Computed values

Formula	Space group	Functional	Formation energy [eV per atom]	experimental value
CsRh2Cd4	P4/mmm	r²SCAN	-0.1	-
CuTe2Br	P21/c	HSE06+D3	-0.2	-
Mg3Hg2Ga	Pmma	r²SCAN	-0.2	-
GaPtMg2	F-43m	r²SCAN	-0.5	-
ScTh2Si6	P6/mmm	r²SCAN	-0.5	-
Pd2LiB	Amm2	r²SCAN	-0.2	-
cubic perovskite potassium magnesium hydride	-	rev-vdW-DF2	-0.3	-
KLi3TiSe4	P-43m	r2SCAN+rVV10	-1.4	-
dipotassium tetrachloroplatinate	P4/mmm	r²SCAN	-1.6	formation enthalpy -1054 kJ/mol (298.15 K, National Bureau of Standards selected thermochemical value)
ordered GeAs0.5P1.5	Pnma	r²SCAN	0.0	-
Ca3KN	P63/mmc	r2SCAN+rVV10	-0.4	-
Cu4PS	R-3m	r²SCAN	-0.1	-
Re2UB2C	Immm	r²SCAN	-0.3	-
K4OBr2	C2/m	r²SCAN	-1.6	-
Ba2GaH10B	R3m	PBE	-0.3	-
Tc2TiSi	Fm-3m	r²SCAN	-0.6	-